Relaxed structures from a DFT study of interstitial Cr in GeSe2 (I-42d)

They can include metastable forms and reference structures, such as a clean host or a free molecule. Learned potentials proposed many of the starting structures, and made any amorphous part.

A periodic cell (CrGe16Se32, charge +4, atomic moments summing to 2 μB), relaxed in r2SCAN+rVV10 with forces of up to 0.14 eV/Å left:
49
Lattice="-11.5864 0 0 0 -11.5864 0 -5.7932 -5.7932 9.6418" pbc="T T T"
Ge -5.969 -11.348 0.053
Ge -11.355 -6.011 0.298
Se -4.188 -4.194 0.887
Se -1.694 -1.713 0.882
Se -7.245 -1.433 1.101
Se -7.168 -7.136 1.246
Se -10.394 -10.36 1.345
Se -4.404 -10.11 1.288
Se -1.391 -7.279 1.42
Se -9.872 -4.508 1.373
Ge -5.596 -2.7 2.201
Ge -5.847 -8.655 2.494
Ge -11.626 -8.787 2.643
Ge -11.091 -3.687 3.194
Se -4.013 -12.939 3.372
Se -6.987 -4.171 3.442
Se -10.196 -13.089 3.462
Se -13.23 -4.516 3.488
Se -7.319 -10.153 3.647
Se -13.075 -10.174 3.846
Se -10.132 -7.328 3.827
Se -4.482 -7.261 3.802
Ge -8.386 -14.202 4.565
Ge -14.422 -2.914 4.806
Ge -8.664 -8.75 4.959
Ge -3.024 -8.729 4.959
Se -9.951 -4.078 5.639
Se -12.982 -13.08 6.016
Se -7.02 -12.934 5.951
Se -4.41 -10.359 6.013
Se -4.41 -4.239 5.972
Se -13.225 -7.281 6.199
Se -9.946 -10 6.589
Se -7.336 -7.474 6.56
Ge -8.706 -5.555 7.101
Ge -14.496 -11.731 7.251
Ge -14.631 -5.694 7.273
Ge -8.518 -11.782 7.354
Se -10.475 -6.855 8.06
Se -13.172 -15.773 8.424
Se -7.329 -15.711 8.351
Se -6.901 -10.374 8.443
Se -13.068 -10.233 8.412
Se -15.921 -13.204 8.498
Se -16.067 -7.126 8.511
Se -9.978 -13.187 8.556
Cr -8.721 -8.597 8.615
Ge -11.526 -11.643 9.528
Ge -6.109 -17.342 9.597

A periodic cell (CrGe16Se32, charge +3, net moment 3 μB), relaxed in HSE06:
49
Lattice="-11.5864 0 0 0 -11.5864 0 -5.7932 -5.7932 9.6418" pbc="T T T"
Ge -5.957 -11.399 0.16
Ge -11.422 -5.986 0.185
Se -4.189 -4.232 0.943
Se -1.606 -1.556 0.956
Se -7.254 -1.487 1.143
Se -10.124 -4.305 1.16
Se -10.246 -10.236 1.315
Se -7.132 -7.151 1.274
Se -4.414 -10.142 1.387
Se -1.385 -7.258 1.393
Ge -11.696 -2.976 2.3
Ge -5.677 -2.81 2.283
Ge -11.572 -8.743 2.584
Ge -5.802 -8.624 2.552
Se -10.216 -13.067 3.401
Se -7.143 -4.314 3.384
Se -4.293 -13.018 3.574
Se -13.097 -4.368 3.563
Se -12.983 -10.145 3.814
Se -7.25 -10.083 3.769
Se -10.119 -7.267 3.782
Se -4.359 -7.246 3.776
Ge -8.666 -2.889 4.516
Ge -2.899 -2.902 4.8
Ge -14.494 -8.706 4.945
Ge -8.681 -8.674 4.975
Se -10.06 -4.333 5.75
Se -7.29 -13.01 5.752
Se -13.051 -13.073 6.016
Se -4.345 -4.317 6.004
Se -4.334 -10.202 6.088
Se -13.084 -7.228 6.119
Se -9.987 -9.906 6.623
Se -7.369 -7.469 6.631
Ge -8.694 -11.868 7.214
Ge -14.498 -5.711 7.248
Ge -8.669 -5.506 7.205
Ge -14.487 -11.672 7.251
Se -10.36 -6.85 8.23
Se -7.008 -10.53 8.26
Se -13.023 -10.239 8.438
Se -13.079 -15.819 8.457
Se -7.256 -15.752 8.482
Se -15.874 -13.154 8.493
Se -10.112 -13.216 8.482
Se -15.942 -7.128 8.473
Cr -8.688 -8.691 8.611
Ge -5.87 -17.316 9.595
Ge -11.51 -11.638 9.562

A periodic cell (CrGe16Se32, charge +2, net moment 4 μB), relaxed in HSE06:
49
Lattice="-11.5864 0 0 0 -11.5864 0 -5.7932 -5.7932 9.6418" pbc="T T T"
Ge -5.959 -11.434 0.125
Ge -11.493 -5.954 0.103
Se -4.244 -4.284 1.015
Se -10.165 -4.314 1.128
Se -7.155 -7.168 1.224
Se -7.263 -1.494 1.172
Se -1.486 -1.425 1.18
Se -10.2 -10.157 1.273
Se -4.415 -10.141 1.322
Se -1.417 -7.259 1.325
Ge -5.71 -2.851 2.309
Ge -11.631 -2.948 2.371
Ge -11.592 -8.72 2.531
Ge -5.806 -8.628 2.502
Se -7.163 -4.357 3.411
Se -10.146 -13.07 3.478
Se -4.304 -13.041 3.567
Se -13.063 -4.359 3.588
Se -13.061 -10.118 3.714
Se -7.229 -10.097 3.697
Se -10.132 -7.282 3.739
Se -4.38 -7.215 3.717
Ge -8.627 -2.918 4.589
Ge -2.901 -2.907 4.803
Ge -8.761 -8.788 4.915
Ge -14.523 -8.673 4.89
Se -10.059 -4.361 5.789
Se -7.228 -13.106 5.858
Se -13.058 -13.057 6.006
Se -4.358 -4.331 5.99
Se -10.18 -10.276 6.08
Se -4.343 -10.172 6.057
Se -13.099 -7.224 6.084
Se -7.464 -7.572 6.583
Ge -8.73 -11.821 7.118
Ge -14.489 -11.632 7.228
Ge -14.52 -5.734 7.243
Ge -8.703 -5.619 7.212
Se -7.071 -10.472 8.219
Se -10.411 -6.939 8.245
Se -13.011 -10.196 8.394
Se -13.12 -15.839 8.46
Se -7.269 -15.839 8.463
Se -10.108 -13.174 8.453
Se -15.867 -13.116 8.472
Se -15.958 -7.165 8.46
Cr -8.641 -8.62 8.856
Ge -11.531 -11.628 9.531
Ge -5.823 -17.317 9.627

A periodic cell (CrGe16Se32, charge +1, net moment 5 μB), relaxed in HSE06:
49
Lattice="-11.5864 0 0 0 -11.5864 0 -5.7932 -5.7932 9.6418" pbc="T T T"
Ge -5.824 -0.008 0.002
Se -4.352 -10.178 1.173
Se -10.186 -10.125 1.153
Se -7.218 -7.284 1.155
Se -1.461 -7.224 1.157
Se -10.19 -4.302 1.172
Se -7.205 -1.515 1.182
Se -4.381 -4.494 1.388
Se -1.433 -1.333 1.377
Ge -11.611 -8.673 2.362
Ge -5.797 -8.731 2.372
Ge -11.597 -2.92 2.463
Ge -5.793 -2.893 2.47
Se -10.143 -7.257 3.55
Se -10.133 -13.06 3.608
Se -4.326 -13.054 3.64
Se -7.266 -10.15 3.557
Se -13.035 -10.093 3.589
Se -4.376 -7.299 3.594
Se -13.056 -4.34 3.644
Se -7.253 -4.34 3.619
Ge -8.706 -8.703 4.739
Ge -2.909 -8.695 4.801
Ge -8.705 -2.914 4.809
Ge -14.488 -14.492 4.869
Se -13.031 -13.06 6.049
Se -7.264 -13.069 6.002
Se -4.303 -10.174 5.999
Se -10.141 -10.134 5.964
Se -7.268 -7.276 5.965
Se -13.09 -7.242 6.013
Se -10.147 -4.357 5.993
Se -4.356 -4.349 6.042
Ge -8.71 -11.592 7.137
Ge -8.697 -5.816 7.137
Ge -14.453 -11.586 7.226
Ge -14.526 -5.817 7.23
Se -7.112 -10.18 8.219
Se -10.289 -7.223 8.236
Se -13.078 -15.982 8.445
Se -7.309 -15.996 8.424
Se -15.898 -13.005 8.448
Se -10.087 -12.987 8.441
Se -13.012 -10.143 8.433
Se -15.972 -7.254 8.436
Ge -17.368 -11.596 9.633
Ge -11.598 -11.607 9.616
Cr -8.696 -8.71 9.616
Ge -5.81 -5.79 9.609

A periodic cell (CrGe16Se32, net moment 4 μB), relaxed in HSE06 with forces of up to 0.12 eV/Å left:
49
Lattice="-11.5864 0 0 0 -11.5864 0 -5.7932 -5.7932 9.6418" pbc="T T T"
Ge -11.437 -5.962 0.048
Ge -5.83 -5.909 0.035
Ge -5.889 -11.494 0.066
Ge -11.555 -11.402 0.537
Se -1.871 -1.867 0.959
Se -7.241 -1.516 1.121
Se -9.781 -9.634 1.16
Se -7.306 -7.375 1.174
Se -4.339 -4.417 1.189
Se -10.2 -4.339 1.168
Se -4.426 -10.181 1.347
Se -1.309 -7.228 1.352
Ge -11.891 -3.061 2.242
Ge -5.765 -2.873 2.368
Ge -5.85 -8.686 2.507
Ge -11.33 -8.607 2.514
Se -10.356 -13.103 3.283
Se -7.287 -4.326 3.439
Se -12.862 -10.114 3.562
Se -4.287 -7.279 3.575
Se -4.381 -13.097 3.688
Se -13.058 -4.469 3.742
Se -7.234 -10.046 3.875
Se -10.172 -7.131 3.969
Ge -8.853 -2.896 4.524
Ge -14.38 -8.715 4.755
Ge -2.918 -2.976 4.855
Ge -8.604 -8.511 5.031
Se -7.4 -12.991 5.65
Se -4.248 -10.155 5.934
Se -10.09 -4.311 5.947
Se -13.036 -13.063 5.96
Se -13.097 -7.231 6.041
Se -4.373 -4.334 6.103
Se -7.139 -7.151 6.271
Se -9.972 -9.875 6.55
Ge -8.71 -11.811 7.181
Ge -14.451 -11.618 7.171
Ge -14.58 -5.837 7.316
Ge -8.504 -5.48 7.273
Se -6.978 -10.48 8.146
Se -10.247 -6.905 8.203
Se -13.05 -15.927 8.379
Se -15.848 -13.112 8.351
Se -10.089 -13.143 8.534
Se -13.02 -10.236 8.455
Se -7.176 -15.743 8.592
Se -15.981 -7.067 8.671
Cr -8.864 -8.945 8.815

A periodic cell (CrGe16Se32, charge -1, net moment 3 μB), relaxed in HSE06:
49
Lattice="-11.5864 0 0 0 -11.5864 0 -5.7932 -5.7932 9.6418" pbc="T T T"
Ge -5.8 -6.001 0.049
Ge -5.866 -11.458 0.148
Ge -11.577 -11.366 0.582
Se -1.847 -1.92 0.938
Se -10.246 -4.377 1.051
Se -4.327 -4.429 1.13
Se -9.812 -9.616 1.184
Se -7.209 -1.514 1.153
Se -7.313 -7.361 1.266
Se -1.341 -7.214 1.297
Se -4.442 -10.182 1.503
Ge -11.864 -3.098 2.211
Ge -5.741 -2.937 2.348
Ge -11.334 -8.513 2.499
Ge -5.872 -8.656 2.605
Se -10.318 -13.173 3.272
Se -7.304 -4.437 3.279
Se -12.831 -10.031 3.595
Se -4.332 -13.17 3.663
Se -4.3 -7.241 3.662
Se -13.013 -4.517 3.73
Se -10.166 -7.001 3.891
Se -7.298 -9.971 3.96
Ge -8.743 -2.959 4.461
Ge -14.371 -8.675 4.809
Ge -14.446 -3.017 4.837
Ge -8.687 -8.402 5.068
Se -7.251 -13.157 5.56
Se -13.02 -13.062 5.94
Se -4.231 -10.148 5.948
Se -10.051 -4.258 5.939
Se -13.079 -7.243 6.139
Se -4.305 -4.351 6.118
Se -7.167 -7.069 6.28
Se -10.062 -9.653 6.565
Ge -8.903 -11.971 6.945
Ge -14.451 -11.644 7.165
Ge -8.507 -5.409 7.31
Ge -14.543 -5.819 7.399
Se -7.111 -10.59 7.979
Se -15.877 -13.129 8.309
Se -10.235 -6.834 8.265
Se -13.024 -15.886 8.45
Se -12.993 -10.316 8.463
Se -7.185 -15.683 8.638
Se -10.096 -13.271 8.687
Cr -8.828 -8.925 8.722
Se -15.994 -7.03 8.71
Ge -5.747 -11.742 9.55

A periodic cell (CrGe16Se32, charge -2, net moment 4 μB), relaxed in HSE06:
49
Lattice="-11.5864 0 0 0 -11.5864 0 -5.7932 -5.7932 9.6418" pbc="T T T"
Ge -11.565 -5.607 0.538
Cr -1.662 -3.675 0.94
Se -10.3 -10.4 1.042
Se -7.117 -1.4 1.104
Se -1.386 -7.476 1.233
Se -7.165 -7.221 1.248
Se -4.268 -10.161 1.251
Se -4.356 -4.367 1.312
Se -1.844 -1.186 1.373
Se -9.636 -4.86 1.784
Ge -11.135 -3.087 2.117
Ge -11.664 -9.016 2.371
Ge -5.733 -8.718 2.397
Ge -5.7 -2.728 2.431
Se -10.121 -13.009 3.48
Se -7.231 -10.149 3.535
Se -10.266 -7.539 3.537
Se -13.007 -4.278 3.467
Se -4.234 -12.982 3.684
Se -13.128 -10.3 3.712
Se -4.338 -7.325 3.677
Se -7.074 -4.124 3.725
Ge -8.671 -14.309 4.807
Ge -8.72 -8.776 4.756
Ge -14.461 -2.974 4.843
Ge -14.432 -8.718 4.889
Se -7.361 -7.093 5.697
Se -10.158 -10.242 5.899
Se -10.145 -4.237 5.865
Se -7.282 -12.951 6.148
Se -4.312 -10.153 6.061
Se -13.123 -7.233 6.113
Se -4.319 -4.331 6.083
Se -13.119 -13.107 6.156
Ge -8.751 -5.734 7.05
Ge -14.582 -11.644 7.336
Ge -8.652 -11.38 7.318
Ge -14.604 -5.862 7.501
Se -7.299 -9.652 8.112
Se -7.238 -15.985 8.232
Se -10.165 -7.16 8.272
Se -12.866 -15.83 8.367
Se -13.011 -10.192 8.395
Se -16.38 -7.541 8.434
Se -10.016 -12.916 8.518
Se -16.2 -12.822 8.551
Ge -11.503 -17.269 9.551
Ge -11.575 -11.578 9.64
Ge -6.102 -6.003 9.581

A periodic cell (CrGe16Se32, charge -3, net moment 3 μB), relaxed in HSE06:
49
Lattice="-11.5864 0 0 0 -11.5864 0 -5.7932 -5.7932 9.6418" pbc="T T T"
Ge -11.188 -5.7 0.128
Ge -5.985 -6.001 0.453
Se -4.012 -3.924 0.677
Se -10.271 -10.116 1.105
Se -1.287 -7.099 1.122
Se -7.107 -1.504 1.052
Se -7.657 -7.754 1.187
Se -4.502 -10.201 1.335
Cr -1.719 -3.383 1.27
Se -1.804 -0.98 1.31
Se -9.596 -4.902 1.686
Ge -11.044 -3.129 2.174
Ge -5.477 -2.838 2.169
Ge -11.639 -8.68 2.401
Ge -6.088 -8.832 2.482
Se -6.911 -4.299 3.346
Se -9.93 -13.098 3.442
Se -13.201 -10.06 3.511
Se -4.552 -7.283 3.512
Se -4.365 -12.968 3.647
Se -13.085 -4.243 3.619
Se -10.212 -7.451 3.815
Se -7.259 -10.312 3.91
Ge -3.046 -8.638 4.746
Ge -8.373 -2.828 4.687
Ge -2.942 -14.442 4.827
Ge -8.859 -8.962 5.04
Se -9.943 -4.328 5.649
Se -4.319 -10.253 5.909
Se -13.029 -13.055 5.977
Se -7.357 -7.372 6.034
Se -13.221 -7.21 5.983
Se -4.394 -4.248 6.095
Se -7.382 -13.009 6.219
Se -10.272 -10.347 6.229
Ge -8.684 -5.711 7.068
Ge -14.395 -11.56 7.212
Ge -14.593 -5.764 7.271
Ge -8.897 -11.738 7.834
Se -7.223 -15.859 8.231
Se -10.242 -7.061 8.184
Se -13.055 -15.877 8.29
Se -15.926 -13.002 8.3
Se -10.693 -13.245 8.444
Se -16.053 -7.232 8.479
Se -13.094 -10.243 8.556
Se -6.518 -9.717 8.737
Ge -11.617 -17.288 9.533
Ge -5.995 -17.351 9.601

A periodic cell (CrGe16Se32, charge -4, net moment 4 μB), relaxed in HSE06:
49
Lattice="-11.5864 0 0 0 -11.5864 0 -5.7932 -5.7932 9.6418" pbc="T T T"
Ge -11.185 -5.709 0.111
Ge -6.067 -5.984 0.511
Se -4.023 -3.996 0.699
Se -10.263 -10.105 1.075
Se -1.276 -7.131 1.1
Se -7.101 -1.496 1.066
Se -7.706 -7.814 1.203
Cr -1.714 -3.274 1.194
Se -1.86 -0.799 1.32
Se -4.509 -10.205 1.388
Se -9.618 -4.902 1.691
Ge -11.045 -3.076 2.128
Ge -5.461 -2.862 2.151
Ge -11.634 -8.69 2.384
Ge -6.114 -8.836 2.503
Se -6.93 -4.278 3.359
Se -9.917 -13.095 3.47
Se -13.21 -10.036 3.523
Se -4.576 -7.271 3.536
Se -4.316 -13.027 3.644
Se -13.007 -4.33 3.551
Se -10.227 -7.459 3.822
Se -7.276 -10.326 3.935
Ge -8.375 -14.395 4.722
Ge -3.043 -8.617 4.758
Ge -14.416 -2.922 4.757
Ge -8.881 -8.974 5.049
Se -9.948 -4.337 5.645
Se -12.997 -13.049 5.934
Se -4.316 -10.27 5.868
Se -7.373 -7.388 6.029
Se -13.227 -7.214 6.03
Se -4.324 -4.252 6.055
Se -7.427 -12.976 6.274
Se -10.308 -10.32 6.267
Ge -8.678 -5.707 7.063
Ge -14.401 -11.587 7.176
Ge -14.594 -5.765 7.311
Ge -8.949 -11.705 7.903
Se -7.163 -15.842 8.119
Se -10.208 -7.058 8.219
Se -13.018 -15.875 8.288
Se -15.885 -13.036 8.308
Se -10.722 -13.236 8.53
Se -13.112 -10.252 8.514
Se -16.084 -7.231 8.492
Se -6.479 -9.783 8.657
Ge -11.601 -17.286 9.557
Ge -6.036 -17.318 9.598

A periodic cell (CrGe16Se32, charge +4), relaxed in HSE06:
49
Lattice="-11.5864 0 0 0 -11.5864 0 -5.7932 -5.7932 9.6418" pbc="T T T"
Cr -2.881 -2.914 0.015
Ge -5.816 -11.572 0.123
Ge -11.542 -5.81 0.128
Se -10.222 -10.229 1.235
Se -4.312 -10.146 1.207
Se -7.174 -7.15 1.24
Se -1.475 -7.222 1.215
Se -10.157 -4.255 1.198
Se -4.304 -4.28 1.236
Se -7.203 -1.535 1.194
Se -1.498 -1.504 1.247
Ge -11.613 -8.686 2.397
Ge -5.764 -8.683 2.391
Ge -11.607 -3.05 2.579
Ge -5.77 -2.735 2.596
Se -7.241 -10.131 3.522
Se -10.13 -7.239 3.521
Se -10.197 -13.07 3.628
Se -13.022 -10.123 3.62
Se -4.322 -7.26 3.591
Se -4.265 -12.97 3.741
Se -13.103 -4.41 3.734
Se -7.163 -4.295 3.66
Ge -8.69 -8.69 4.682
Ge -8.697 -14.472 4.813
Ge -2.906 -8.696 4.816
Ge -14.475 -14.483 4.953
Se -10.212 -10.074 5.881
Se -7.174 -7.334 5.912
Se -7.295 -12.987 6.025
Se -4.345 -10.143 6.012
Se -13.065 -7.272 6.04
Se -10.095 -4.428 5.96
Se -13.034 -13.032 6.117
Se -4.335 -4.335 6.122
Ge -8.862 -11.565 7.045
Ge -8.527 -5.81 7.039
Ge -14.492 -11.549 7.234
Ge -14.48 -5.826 7.245
Se -12.909 -16.025 8.376
Se -7.319 -15.949 8.421
Se -16.022 -12.949 8.397
Se -13.021 -10.102 8.416
Se -7.307 -10.093 8.405
Se -15.947 -7.265 8.436
Se -10.034 -7.287 8.424
Se -10.048 -12.999 8.457
Ge -11.62 -11.621 9.515
Ge -5.781 -5.75 9.512

A periodic cell (CrGe16Se32, charge +4, net moment 2 μB), relaxed in HSE06 with forces of up to 0.10 eV/Å left:
49
Lattice="-11.5864 0 0 0 -11.5864 0 -5.7932 -5.7932 9.6418" pbc="T T T"
Ge -5.969 -11.386 0.169
Ge -11.428 -6.035 0.152
Se -4.178 -4.232 0.928
Se -1.597 -1.582 0.943
Se -10.123 -4.358 1.141
Se -7.262 -1.495 1.139
Se -10.24 -10.266 1.323
Se -7.164 -7.077 1.327
Se -4.448 -10.093 1.401
Se -1.387 -7.284 1.383
Ge -5.649 -2.794 2.25
Ge -11.69 -3.006 2.268
Ge -11.581 -8.777 2.58
Ge -5.836 -8.578 2.593
Se -10.184 -13.097 3.34
Se -13.115 -4.38 3.544
Se -6.983 -4.331 3.506
Se -4.309 -12.962 3.557
Se -13.018 -10.153 3.817
Se -7.242 -10.07 3.797
Se -10.134 -7.291 3.767
Se -4.325 -7.207 3.779
Ge -8.673 -2.921 4.501
Ge -2.881 -2.853 4.733
Ge -14.49 -8.694 4.961
Ge -8.704 -8.681 4.99
Se -7.319 -13.016 5.739
Se -10.069 -4.364 5.718
Se -13.029 -13.093 6.021
Se -4.365 -4.221 6.027
Se -4.324 -10.209 6.094
Se -13.082 -7.182 6.102
Se -9.999 -9.902 6.646
Se -7.395 -7.471 6.644
Ge -8.708 -11.874 7.217
Ge -8.695 -5.507 7.225
Ge -14.467 -11.673 7.25
Ge -14.513 -5.71 7.254
Se -6.992 -10.553 8.236
Se -10.363 -6.862 8.258
Se -13.019 -10.218 8.434
Se -13.1 -15.799 8.465
Se -7.258 -15.753 8.478
Se -15.809 -13.205 8.501
Se -10.121 -13.219 8.501
Se -15.962 -7.133 8.451
Cr -8.673 -8.702 8.607
Ge -5.883 -17.318 9.596
Ge -11.516 -11.629 9.562

A periodic cell (CrGe16Se32, charge +6), relaxed in HSE06 with forces of up to 0.13 eV/Å left:
49
Lattice="-11.5864 0 0 0 -11.5864 0 -5.7932 -5.7932 9.6418" pbc="T T T"
Ge -5.778 -11.474 0.007
Se -9.964 -4.161 1.027
Se -1.305 -6.993 1.125
Se -4.376 -10.076 1.269
Se -10.113 -9.897 1.289
Se -7.346 -7.268 1.311
Cr -2.29 -4.719 1.34
Se -4.516 -4.572 1.271
Se -7.179 -1.353 1.269
Se -2.047 -2.293 1.395
Ge -5.706 -2.688 2.418
Ge -5.868 -8.72 2.487
Ge -11.449 -3.132 2.518
Ge -11.572 -8.517 2.609
Se -3.555 -13.137 3.167
Se -10.177 -13.083 3.597
Se -13.06 -10.028 3.557
Se -12.901 -4.736 3.647
Se -7.336 -10.103 3.704
Se -4.461 -7.254 3.696
Se -10.108 -7.095 3.754
Se -6.902 -4.131 3.812
Ge -3.003 -8.713 4.824
Ge -8.623 -14.413 4.876
Ge -8.68 -8.602 4.92
Ge -14.186 -3.067 4.908
Se -4.351 -10.391 5.828
Se -12.818 -13.066 5.95
Se -10.071 -4.287 6.026
Se -4.225 -4.335 5.991
Se -7.266 -12.875 6.056
Se -10.196 -9.981 6.149
Se -7.199 -7.19 6.113
Se -13.111 -7.442 6.165
Ge -14.421 -11.692 7.059
Ge -8.841 -11.55 7.201
Ge -8.717 -5.808 7.25
Ge -14.417 -5.822 7.252
Se -15.907 -13.114 8.258
Se -13.023 -10.281 8.376
Se -10.227 -7.191 8.439
Se -13.077 -15.914 8.454
Se -10.024 -13.133 8.476
Se -16.107 -7.014 8.467
Se -7.546 -15.835 8.687
Se -7.309 -10.117 8.675
Ge -17.154 -16.73 9.322
Ge -11.792 -11.967 9.445
Ge -17.074 -11.528 9.494

A periodic cell (CrGe16Se32, charge +4, net moment 2 μB), relaxed in HSE06:
49
Lattice="-11.5864 0 0 0 -11.5864 0 -5.7932 -5.7932 9.6418" pbc="T T T"
Ge -5.778 -11.574 0.01
Se -1.448 -6.994 1.044
Se -7.219 -7.301 1.124
Se -10.364 -10.139 1.211
Se -4.339 -10.137 1.194
Se -10.052 -4.301 1.214
Cr -2.007 -4.276 1.176
Se -7.224 -1.46 1.174
Se -1.466 -1.646 1.352
Se -4.471 -4.587 1.486
Ge -5.803 -8.749 2.411
Ge -11.681 -8.559 2.441
Ge -5.813 -2.771 2.492
Ge -11.385 -2.856 2.555
Se -7.329 -10.143 3.54
Se -10.12 -7.185 3.548
Se -4.249 -12.989 3.581
Se -13.098 -10.016 3.59
Se -12.979 -4.33 3.644
Se -10.021 -12.967 3.713
Se -4.45 -7.261 3.652
Se -7.18 -4.295 3.667
Ge -8.707 -8.669 4.758
Ge -14.516 -14.451 4.879
Ge -8.631 -14.474 4.913
Ge -2.982 -8.648 4.854
Se -12.966 -13.07 5.991
Se -4.32 -10.232 5.987
Se -10.137 -10.092 6.004
Se -7.292 -7.217 5.963
Se -10.148 -4.344 6.009
Se -4.37 -4.332 6.014
Se -7.19 -13.033 6.106
Se -13.124 -7.242 6.079
Ge -14.371 -11.572 7.163
Ge -8.708 -11.558 7.15
Ge -8.774 -5.872 7.207
Ge -14.54 -5.758 7.269
Se -12.998 -15.917 8.409
Se -15.769 -13.042 8.406
Se -10.031 -13.026 8.423
Se -12.954 -10.125 8.387
Se -7.164 -10.094 8.369
Se -10.236 -7.279 8.407
Se -7.375 -16.018 8.46
Se -15.944 -7.223 8.485
Ge -11.596 -11.668 9.519
Ge -17.167 -11.553 9.513
Ge -5.908 -5.843 9.594

A periodic cell (CrGe16Se32, charge +6, net moment 2 μB), relaxed in HSE06:
49
Lattice="-11.5864 0 0 0 -11.5864 0 -5.7932 -5.7932 9.6418" pbc="T T T"
Se -1.349 -7.085 1.042
Se -10.163 -4.105 0.996
Se -7.34 -7.369 1.2
Se -7.207 -1.323 1.217
Se -4.365 -10.094 1.292
Se -10.116 -9.868 1.329
Cr -2.164 -4.671 1.334
Se -4.614 -4.723 1.392
Se -2.051 -2.123 1.414
Ge -5.765 -2.778 2.287
Ge -5.855 -8.71 2.487
Ge -11.575 -8.408 2.592
Ge -11.567 -3.041 2.57
Se -3.642 -13.164 3.127
Se -10.185 -13.05 3.59
Se -12.974 -9.967 3.607
Se -7.384 -10.092 3.66
Se -4.454 -7.247 3.706
Se -9.939 -7.01 3.665
Se -6.981 -4.17 3.72
Se -12.876 -4.662 3.785
Ge -8.662 -14.448 4.801
Ge -2.994 -8.703 4.836
Ge -14.255 -3.036 4.915
Ge -8.642 -8.599 4.966
Se -4.362 -10.353 5.828
Se -12.874 -13.032 5.923
Se -10.054 -4.491 5.898
Se -7.312 -12.955 6.018
Se -4.281 -4.322 5.999
Se -10.216 -9.97 6.094
Se -13.116 -7.393 6.156
Se -7.141 -7.21 6.156
Ge -14.431 -11.642 7.067
Ge -8.861 -11.573 7.157
Ge -14.406 -5.75 7.245
Ge -8.665 -5.855 7.304
Se -15.886 -13.088 8.263
Se -13 -15.847 8.399
Se -10.118 -13.133 8.387
Se -13.068 -10.219 8.381
Se -10.232 -7.205 8.439
Se -7.359 -10.167 8.516
Se -16.057 -6.945 8.505
Se -7.566 -15.799 8.682
Ge -17.136 -16.65 9.307
Ge -17.17 -11.545 9.417
Ge -11.773 -11.843 9.467
Ge -11.565 -17.251 9.637

A periodic cell (CrGe16Se32, charge -2, net moment 2 μB), relaxed in HSE06:
49
Lattice="-11.5864 0 0 0 -11.5864 0 -5.7932 -5.7932 9.6418" pbc="T T T"
Ge -11.62 -5.571 0.528
Cr -1.544 -3.515 0.926
Se -10.276 -10.278 1.13
Se -7.14 -1.488 1.094
Se -4.354 -10.173 1.195
Se -4.339 -4.411 1.174
Se -1.427 -7.443 1.276
Se -7.226 -7.224 1.283
Se -1.762 -1.08 1.367
Se -9.661 -4.92 1.786
Ge -11.06 -3.096 2.16
Ge -5.804 -8.74 2.398
Ge -5.693 -2.85 2.363
Ge -11.675 -8.923 2.454
Se -13.045 -4.269 3.44
Se -10.059 -13.032 3.509
Se -4.275 -13.023 3.598
Se -7.242 -10.184 3.576
Se -4.359 -7.325 3.622
Se -7.065 -4.244 3.65
Se -10.251 -7.508 3.675
Se -13.119 -10.267 3.774
Ge -8.581 -14.36 4.796
Ge -14.457 -2.93 4.789
Ge -8.73 -8.838 4.851
Ge -14.505 -8.724 4.874
Se -7.336 -7.114 5.707
Se -10.104 -4.28 5.83
Se -10.039 -10.341 6.047
Se -4.351 -4.307 6.049
Se -7.197 -13.04 6.109
Se -4.373 -10.13 6.076
Se -13.133 -7.223 6.086
Se -13.157 -13.087 6.15
Ge -8.717 -5.746 7.054
Ge -14.635 -11.631 7.338
Ge -14.596 -5.81 7.302
Ge -8.488 -11.485 7.537
Se -7.232 -15.917 8.199
Se -7.177 -9.382 8.209
Se -10.163 -7.177 8.264
Se -13.085 -15.941 8.439
Se -10.252 -13.099 8.354
Se -13.07 -10.219 8.433
Se -16.13 -7.277 8.415
Se -16.276 -12.803 8.533
Ge -11.555 -5.769 9.547
Ge -11.601 -11.685 9.576
Ge -6.04 -5.836 9.593

A periodic cell (CrGe16Se32, charge -1, net moment 1 μB), relaxed in HSE06:
49
Lattice="-11.5864 0 0 0 -11.5864 0 -5.7932 -5.7932 9.6418" pbc="T T T"
Ge -5.969 -11.508 0.237
Ge -11.565 -11.368 0.566
Se -3.994 -4.475 0.678
Se -1.853 -1.931 0.859
Se -9.814 -9.596 1.121
Se -10.156 -4.36 1.225
Se -7.162 -7.152 1.288
Se -1.307 -7.143 1.295
Se -7.276 -1.504 1.316
Se -4.443 -10.194 1.454
Ge -11.885 -3.092 2.22
Ge -5.676 -3.031 2.324
Ge -5.812 -8.606 2.548
Ge -11.337 -8.527 2.467
Se -10.421 -13.141 3.334
Se -7.38 -4.401 3.444
Se -12.845 -10.024 3.555
Se -4.271 -7.199 3.645
Se -4.416 -13.092 3.706
Se -13.116 -4.464 3.708
Se -7.22 -9.982 3.872
Se -10.134 -7.078 3.928
Ge -8.84 -2.929 4.528
Ge -14.338 -8.633 4.788
Ge -2.944 -2.934 4.831
Ge -8.722 -8.588 5.044
Se -7.435 -12.961 5.557
Se -13.039 -13.05 5.932
Se -4.198 -10.102 5.919
Se -10.125 -4.342 5.965
Se -13.063 -7.199 6.131
Se -4.338 -4.328 6.131
Se -9.964 -9.971 6.554
Se -7.391 -7.408 6.674
Ge -14.428 -11.594 7.156
Ge -8.694 -12.013 7.35
Ge -14.566 -5.803 7.389
Ge -8.631 -5.44 7.408
Se -6.807 -10.393 8.008
Se -10.487 -13.474 8.233
Se -15.858 -13.067 8.319
Se -10.318 -6.907 8.341
Se -13.032 -15.903 8.475
Se -13.006 -10.25 8.465
Cr -8.681 -8.873 8.545
Se -7.188 -15.709 8.588
Se -16.016 -7.041 8.69
Ge -11.474 -11.774 9.475
Ge -17.22 -11.661 9.631
